crystal, symmetry, case, method, remark, result, observed
MgZn3Se2Te2, P3m1, -, AM05, -, volume 27 Å³/atom, -
vacancy-ordered double perovskite Rb2HfCl6, Fm-3m, -, PET-OMat-S+D3(BJ) (machine-learned potential), without LO-TO splitting, highest zone-center phonon 330 cm-1, -
Ni20Zn3B6, Fm-3m, -, PBE, -, lattice constant a 10.48 Å, a = 10.555 Å (diffraction)
SiGeO4, Cmmm, -, LDA, -, calculated band gap 3.3 eV, -
ordered AlP0.5As0.5, P3m1, -1% biaxial strain parallel to (0001), r²SCAN, -, lowest optical phonon at the zone centre (negative if imaginary) 52.06 cm⁻¹; mean electronic relative permittivity 7.732; long-wavelength refractive index (mean over directions) 2.781; birefringence (extraordinary less ordinary index) 0.017, -
1T-SnSe2, P-3m1, -, LDA, -, volume 25 Å³/atom, volume 25.74 Å³/atom (diffraction)
HfSSe, P3m1, pressure: 1 GPa, PBE0, -, calculated band gap 2.0 eV, -
BaSn2S3, Cmcm, -, PET-OMat-S (machine-learned potential), -, volume 32 Å³/atom, BaSn2S3 (P21/m): volume 26.70 Å³/atom (diffraction)
Ba2Zn3O5, Immm, pressure: 4 GPa, PBE, -, calculated smallest direct gap 1.320 eV, -
Fe6Co5Ni, Cmmm, "under biaxial strain of +2% in the (100) plane, other dimensions fixed", EAM (force field), -, "energy relative to the unstrained cell 10.11 meV/atom; mean in-plane stress, positive in tension 6.864 GPa", -
BaYSiH, P-6m2, -, PBE, -, formation energy -0.5 eV/atom, -
NiSe, P4_2/mmc, -, PET-OMAD-S (machine-learned potential), without LO-TO splitting, highest zone-center phonon 319 cm-1, -
YSc2N3, C2/m, +1.5% biaxial strain parallel to (001), PBE, without LO-TO splitting, highest zone-center phonon 583 cm-1, -
ordered Ge0.3Si0.7, R3m, -1% biaxial strain parallel to (0001), Tersoff (force field), -, "energy relative to the unstrained cell 2.676 meV/atom; mean in-plane stress, positive in tension -2.101 GPa", -
NbWS2Se2, P-6m2, "under biaxial strain of +2% in the (0001) plane, other dimensions fixed", RPBE, -, density of states within about 0.2 eV of the Fermi level 0.519 states/eV per atom, -
Ti2Ni2AlP, R3m, -, PET-OMat-S (machine-learned potential), -, formation energy -0.7 eV/atom, -
Cr5VC4, P-3m1, -, PET-OMat-S (machine-learned potential), without LO-TO splitting, highest zone-center phonon 654 cm-1, -
Ti3WCo8, R3m, -, EAM (force field), -, elastic constant C44 65.35 GPa; Poisson's ratio (Hill average) 0.320; longitudinal speed of sound in a polycrystal 5.642 km/s; transverse speed of sound in a polycrystal 2.902 km/s; elastic Debye temperature 411.3 K, -
cubic NiO, -, -1.5% biaxial strain parallel to (001), LDA, not the ground state, density of states within about 0.2 eV of the Fermi level 0.944 states/eV per atom; mean Fermi velocity 4.119 10⁵ m/s; largest spin moment on one atom 0.000 μB, unstrained NiO (Fm-3m): ordered moment 1.9 μB (for Ni)
HfGe2TiO8, C2/m, -2% biaxial strain in the (010) plane, r²SCAN, -, lattice constant a 8.970 Å; lattice constant b 6.029 Å; lattice constant c 4.495 Å; density 6.827 g/cm³; mean distance to the nearest neighbour 1.902 Å; shortest distance from Ti to its first shell of neighbours 1.930 Å, -
Sr3In3Si2TaO14, P321, -, PBEsol, doubtful, hole mass (harmonic mean over directions) 3.571 m_e, -
NaBaBi, P-62m, +2.25% biaxial strain in the (0001) plane, SevenNet-0 (machine-learned potential), -, "energy relative to the unstrained cell 4.010 meV/atom; mean in-plane stress, positive in tension 0.704 GPa", -
B1 PbS, -, -1% biaxial strain parallel to (001), GW (G0W0 from PBE), -, calculated band gap 0.8 eV, unstrained PbS (Fm-3m): band gap 0.4 eV (298 K)
Sr2NbTiO6, P4/mmm, uniaxial [001] strain of -1.6%, PBE, -, lattice constant a 4.019 Å; lattice constant c 7.887 Å; density 5.371 g/cm³; mean distance to the nearest neighbour 2.136 Å; shortest distance from O to its first shell of neighbours 1.959 Å; longest distance from O to its first shell of neighbours 2.009 Å, -